Crystal; Symmetry; Case; Method; Remark; Theoretical energy band gap [eV]; expt.
MoSeTe; P-3m1; -; r2SCAN; -; 0.44; -
NaInSe2; R-3m; (11-20)-oriented surface, film thickness 4.0 Å; HSE06@PBE; -; 3.05; -
SnSeTe; -; sheet; PBEsol; -; 0.00; -
WSSe; R3m; sheet, 4 layers; PBEsol; doubtful: so small a gap may close between the k-points; 0.03; WSSe (R3m): optical gap = 1.77 eV (film, 1 layer, 295 K, micro-photoluminescence peak)
SiGe; Cm; -; GW (G0W0@PBE); -; 0.93; Si0.5Ge0.5 (alloy, amorphous): optical gap = 1.43 eV (film, hydrogenated a-Si,Ge:H, about 50 at.% Ge, magnetron sputtered, Tauc plot)
LiAlSiGeO6; C2; -; PBE; -; 4.04; -
PbSbO2Br; I4mm; (100)-oriented surface, film thickness 5.9 Å; PBE; -; 1.14; bulk PbSbO2Br (alloy, I4/mmm): band gap = 2.67 eV (UV/Vis diffuse reflectance)
Pb2GeSi3N8; Pm; -; GLLB-SC; -; 1.63; -
β-silicon nitride; P6_3/m; -; PBE0@PBE; -; 6.49; Si3N4 (amorphous): band gap = 5.0 eV (approximate value)
As2O3; Fdd2; sheet, 3 layers; HSE06@PBE; -; 4.84; bulk As2O3 (phase not stated): band gap = 4.0 eV
lautite (CuAsS); Pnma; (010) surface, 5.6 Å film; WC; -; 0.90; -
scandium antimonide; -; thin (001)-oriented layer, thickness ~12 Å, Gd replacing the outermost Sc atoms; PBE; -; 0.00; -
Bi2Te3; R-3m; -; HSE06@PBE; -; 0.51; band gap = 0.14 eV (298 K, indirect)
TaNbCo6; P4/mmm; -; r2SCAN; -; 0.00; -
BaMgBO3F; P-6; -; r²SCAN0; -; 6.86; -
La3Y3TaNbO14; P1; -; TPSS; -; 3.29; -